Benchmark for CuAuSe4 (P21/m)

Volume. Measurements give 21.67 Å³/atom (diffraction). Calculations give 22.6 Å³/atom with DFT-r2SCAN and 23.19 Å³/atom with DFT-PBE.

Band gap. Measurements give 0.52 eV (optical gap, roughly, at room temperature, by diffuse reflectance). Calculations give 0.00 eV with DFT-PBE, 0.10 eV with DFT-r2SCAN and 0.48 eV with DFT-HSE06.